DFT results

MnNi4Pt5 (space group Pmmm) by r2SCAN -> electrons per atom (filled shells, Mn 3d) 5.5, band centre from the Fermi level (filled shells, Mn 3d) -3.06 eV, electrons per atom (filled shells, Ni 3d) 8.7, band centre from the Fermi level (filled shells, Ni 3d) -2.03 eV, electrons per atom (filled shells, Pt 5d) 9.0, band centre from the Fermi level (filled shells, Pt 5d) -3.71 eV
monoclinic K$_{3}$Sm$_{2}$AcTe$_{6}$ (space group C2/m) by r²SCAN+rVV10 shifted to the HSE06 gap (remark: 4f levels left out) -> computed onset above band gap 0.65 eV, onset of direct absorption at 10 per μm 2.91 eV, direct absorption at 589 nm 0.00 per μm, efficiency of an ideal solar cell 0.5 μm thick by direct absorption 6.2 %
cubic Sc$_{3}$Ni$_{20}$B$_{6}$ (space group Fm$\bar{3}$m) by r2SCAN -> volume 10.1 Å³/atom
Rb2RhO4 (space group C2/m) by r2SCAN -> mean Bader charge (Rb) 0.88 e, mean Bader charge (Rh) 1.79 e, mean Bader charge (O) -0.89 e
orthorhombic BaPt$_{2}$Al$_{3}$ (space group Cmcm) by r2SCAN -> colour CIELAB (L*) 76, colour CIELAB (a*) 2, colour CIELAB (b*) 5, colour CIELAB (C*) 5
monoclinic CsCdAsS$_{3}$ (space group P2$_{1}$/c) by r²SCAN+rVV10 -> energy above hull 0.0 meV/atom, cohesive energy 3.22 eV/atom, density 3.92 g/cm³
Heusler HoPd2Sn by r2SCAN -> volume 18.9 Å³/atom; vs experimental value: volume = 18.84 Å³/atom (diffraction)
Ba2SrYS4 (space group P2/m) by r²SCAN+rVV10 -> volume 27.5 Å³/atom